Calculated properties

We ran DFT-PBEsol on β-BaHfP2O8 and found that its theoretical lowest direct bandgap is 4.548 eV. When Sc2SiGeTe6 (space group R3) is calculated with r2SCAN+D3(BJ), the theoretical lowest direct bandgap is 1.229 eV. When SiSe2 (silicon diselenide) (space group C222_1) is calculated with DFT-HSE06, the theoretical lowest direct bandgap is 2.907 eV. We ran revPBE0 on CaAgSeCl (space group R-3m) (+3% biaxial strain in the (0001) plane) and found that its theoretical lowest direct bandgap is 3.346 eV. We ran CAM-B3LYP on GeSi3 (space group Pmma) (+2% uniaxial strain along [100]) and found that its theoretical lowest direct bandgap is 3.580 eV. When MgZn4S5 (space group R3m) (on the lattice of MgCd4S5) is calculated with DFT-HSE06, the theoretical lowest direct bandgap is 2.487 eV. We ran B3PW91 on CaCdSi2N4 (space group I-4) (on the lattice of CaZnSi2N4) and found that its theoretical lowest direct bandgap is 4.926 eV. In experiments on MgGeN2 (Pna21), the band gap is 4.28 eV (film, optical transmittance). When MgGeN2 (magnesium germanium nitride) (space group P3m1) (-3% uniaxial strain along [0001], other dimensions held) is calculated with DFT (LDA), the theoretical lowest direct bandgap is 0.337 eV.